Calculated properties

| compound | symmetry | functional | ΔHf [eV per atom] | experiment |
|---|---|---|---|---|
| Heusler Pd2ZrIn | - | r2SCAN0 | -0.91 | - |
| pyrite-type NiS2 | - | DFT-r2SCAN | -0.43 | formation enthalpy = -131.38 kJ/mol, or -0.45389 eV/atom (298 K) |
| YNiAl | P-62m, No. 189 | LAK | -0.52 | - |
| Cs2ZnSn3Se8 | P2_12_12_1, No. 19 | DFT-r2SCAN | -0.81 | - |
| CsTmCdTe3 | Cmcm, No. 63 | RPBE | -1.08 | - |
| ZrSe3 | P21/m | DFT-PBE | -1.07 | - |
| berthierite (FeSb2S4) | - | r2SCAN+rVV10 | -0.36 | formation enthalpy = -256.2 kJ/mol (298.15 K, critical compilation of equilibrium and calorimetric data) |
| NiCO3 | R-3c, No. 167 | r2SCAN+rVV10 | -1.46 | formation enthalpy = -694.5 kJ/mol (298.15 K) |
| B2 ScPt | - | vdW-DF-cx | -1.24 | formation enthalpy = -209.6 kJ/mol |
| Sm4GaSbS9 | Aea2, No. 41 | PBE+D3 | -1.65 | - |
| Cu3SbSe3 | Pnma, No. 62 | RPBE | -0.10 | formation enthalpy = -164 kJ/mol (298 K, EMF) |
| A15 Mo3Ga | - | DFT-r2SCAN | -0.19 | formation enthalpy = -66.4 kJ/mol (powder, high-temperature direct synthesis calorimetry) |